Zr3InC2Bi (P3m1) | r2SCAN meta-GGA | volume per atom: 19 Å3/atom
Ni9O10 (C2/m) | r²SCAN+U | volume per atom: 9 Å3/atom
CuBiO2 (C2/c) | r²SCAN+U+rVV10 | volume per atom: 16 Å3/atom
ReAl3O6 (R-3) | r2SCAN meta-GGA | volume per atom: 9 Å3/atom
Ga11ZnHf4 (P4mm) | r2SCAN meta-GGA | volume per atom: 17 Å3/atom
Hf2Mn2CeO8 (C2/m) | HSE06 hybrid DFT | volume per atom: 13 Å3/atom
RuSiAsP (Pnma) | r2SCAN meta-GGA | volume per atom: 16 Å3/atom
BiMg2RbTe (Pnma) | r²SCAN+rVV10 | volume per atom: 35 Å3/atom
PbSe (Cmcm) | optB86b-vdW | volume per atom: 29 Å3/atom; vs experiment: PbSe (Fm-3m): volume 28.71 Å³/atom (diffraction)
In2NdCaAs3 (P3m1) | r2SCAN meta-GGA | volume per atom: 27 Å3/atom
SnRb2Te5 (I4/mcm) | r²SCAN+rVV10 | volume per atom: 36 Å3/atom
Hf2NiS4 (C2/m) | r2SCAN meta-GGA | volume per atom: 19 Å3/atom